Experimentally, TbNi2B2 (C2/c) has a volume of 12.12 Å³/atom (diffraction). Calculations on monoclinic TbNi2B2 [C2/c, monoclinic] with PBE yield an atomic volume of 12.2 Å^3/atom.
With SevenNet-0 (machine-learned potential), we obtain for Ba2Hf2O5S [I4/mmm] (-2.25% uniaxial strain along [110]) an atomic volume of 16.3 Å^3/atom.
Calculations on tetragonal TeMoO6 [P4/mmm, tetragonal] with PET-OMAD-S (machine-learned potential) yield a lowest optical-branch frequency at the BZ center (negative for an imaginary mode) of -375.1 1/cm.
Calculations on epsilon-Ag2V4O11 with PBE (remark: doubtful) yield a me* of 1.41 mₑ.
With HSE06@PBE, we obtain for MgI2O6 [P3] (-1.6% biaxial strain in the (0001) plane) a calculated minimum direct band gap of 4.754 eV.
With LDA, we obtain for tetragonal Sc2O2Se [I4/mmm, tetragonal] an atomic volume of 14.0 Å^3/atom.
Calculations on rhombohedral MgGeSSe [R3m, rhombohedral] with PET-OMat-S (machine-learned potential) yield a lowest optical-branch frequency at the BZ center (negative for an imaginary mode) of 68.61 1/cm.
With PBE, we obtain for CaF2-type PtAl2 (remark: without LO-TO splitting) a maximum zone-center phonon frequency (no LO-TO splitting) of 286 1/cm.
Calculations on tetragonal Ni5Au3 [I4/mmm, tetragonal] (-3% (110) biaxial strain) with r2SCAN yield a density of states within about 0.2 eV of the Fermi energy of 1.266 states/eV per atom, a spin polarization near the Fermi level of -75.57 % and a maximum local spin moment of 0.749 Bohr magnetons.
With PW91, we obtain for wurtzite Si0.5Ge0.5 (uniaxially strained by -0.75% along [1-100]) a calculated minimum direct band gap of 0.380 eV.
With LDA, we obtain for monoclinic SnHg3Se2Te2 [Pm, monoclinic] a density of states within about 0.2 eV of the Fermi energy of 0.418 states/eV per atom.
As measured, unstrained HfSiO4 (I41/amd) has a highest zone-centre phonon of 1018 cm⁻¹ (Raman spectroscopy). With PBEsol, we obtain for cubic HfSiO4 [F-43m, cubic] (-3.6% strain along the [111] axis, no transverse cell relaxation) (remark: without LO-TO splitting) a maximum zone-center phonon frequency (no LO-TO splitting) of 1129 1/cm.
Calculations on tetragonal CsKMgSe2 [P-4m2, tetragonal] with r2SCAN yield an atomic volume of 34.3 Å^3/atom.
With PBE, we obtain for TaCrC2 [P4/mmm] (remark: doubtful) a density of states within about 0.2 eV of the Fermi energy of 0.520 states/eV per atom.
With PBE, we obtain for cubic Mg3Co2Ga [Fd-3m, cubic] a net spin moment of 0.00 μ_B/atom.
With PBEsol, we obtain for orthorhombic CoAg2Cu [Pmm2, orthorhombic] (-1.5% (001) biaxial strain) an a of 2.621 angstrom, a length of lattice vector b of 4.369 angstrom, a lattice parameter c of 4.816 angstrom, a mass per unit volume of 10.18 g/cm3, a nearest-neighbor distance averaged over all atoms of 2.621 angstrom and a smallest first-neighbour distance of cobalt of 2.621 angstrom.
With GLLB-SC, we obtain for orthorhombic ordered BaZr0.5Ti0.5O3 [Amm2, orthorhombic] (uniaxially strained by +1% along [100]) (remark: doubtful) a me* of 1.04 mₑ.
With PET-MAD-S 1.6 (machine-learned potential), we obtain for orthorhombic Si8CGe7 [Amm2, orthorhombic] (uniaxially strained by +2% along [100]) an atomic volume of 19.9 Å^3/atom.
With PBE, we obtain for trigonal LaY2LuO6 [P3m1, trigonal] an a of 3.718 angstrom, a lattice parameter c of 11.86 angstrom, a mass per unit volume of 6.877 g/cm3, a nearest-neighbor distance averaged over all atoms of 2.305 angstrom, a smallest first-neighbour distance of lanthanum of 2.288 angstrom and a maximum first-shell La–neighbour separation r_max of 2.659 angstrom.
With PBE, we obtain for tetragonal Fe2Pt3Ni3 [P4mm, tetragonal] (-1% (001) biaxial strain) a net spin moment of 1.16 μ_B/atom.
In experiments on TiCu (P4/nmm) at ambient pressure, the volume is 14.22 Å³/atom (diffraction). With PBEsol, we obtain for gamma-TiCu [P4/nmm] (at 20 GPa) an atomic volume of 12.4 Å^3/atom.
Calculations on HfNbN2 [P4/mmm] with LDA yield a second-order elastic constant C33 of 703.8 GPa, a second-order elastic constant C44 of 115.8 GPa, a Poisson's ratio (Hill) of 0.286, a longitudinal sound speed in the polycrystalline material of 6.865 km s⁻¹, a transverse elastic wave velocity in the polycrystal of 3.756 km s⁻¹ and a Debye temperature from elastic constants of 565.4 K.
Calculations on orthorhombic Hf3Ru2CoAs3 [Amm2, orthorhombic] (+1.5% (001) biaxial strain) with MACE-MPA-0 (machine-learned potential) yield an atomic volume of 16.1 Å^3/atom.
Experimentally, GeBi4Te7 (P-3m1) has a = 4.348, c = 23.92 Å and a density of 7.61 g/cm³ (hexagonal). With rev-vdW-DF2, we obtain for trigonal GeBi4Te7 [P-3m1, trigonal] an a of 4.390 angstrom, a lattice parameter c of 23.97 angstrom, a mass per unit volume of 7.478 g/cm3, a nearest-neighbor distance averaged over all atoms of 3.082 angstrom, a smallest first-neighbour distance of germanium of 3.022 angstrom and a maximum first-shell Ge–neighbour separation r_max of 3.022 angstrom.
Calculations on tetragonal In2AlP2Sb [I-4m2, tetragonal] with PET-MAD-S 1.6 (machine-learned potential) yield a bulk modulus K of 61 GPa.
Calculations on TiGeSi [P2] (at 8 GPa) with PET-OMat-S (machine-learned potential) yield an atomic volume of 14.3 Å^3/atom.
When GeSe (orthorhombic layered alpha phase, Pnma) is measured, a = 10.84 Å (powder, Pnma setting, X-ray diffraction reference card, on the paper's own axes). When unstrained GeSe (Pnma) is measured, the density is 5.6 g/cm³. With r²SCAN+rVV10, we obtain for α-GeSe (uniaxially strained by +1.5% along [001]) an a of 10.99 angstrom, a length of lattice vector b of 3.783 angstrom, a lattice parameter c of 4.603 angstrom, a mass per unit volume of 5.264 g/cm3, a nearest-neighbor distance averaged over all atoms of 2.558 angstrom and a smallest first-neighbour distance of selenium of 2.558 angstrom.
Calculations on tetragonal ordered Ba0.5Sr0.5HfO3 [P4/mmm, tetragonal] (P4/mmm site ordering, fraction of unlike pairs = 67%) with SCAN yield a calculated electronic band gap of 4.08 eV.
Calculations on rhombohedral ScZnGaO4 [R3m, rhombohedral] (same cell size and shape as ScZnInO4) with HSE06 yield a calculated minimum direct band gap of 2.904 eV.
Calculations on monoclinic ordered Hf0.25Ti0.75O2 [C2/m, monoclinic] with PBEsol yield an atomic volume of 10.9 Å^3/atom.
With r2SCAN, we obtain for tetragonal La3FeAl2O9 [P4/mmm, tetragonal] (pressure: 4 GPa) a calculated electronic band gap of 0.00 eV.
With PBEsol, we obtain for hexagonal Na3Bi [P63/mmc, hexagonal] an atomic volume of 30.6 Å^3/atom.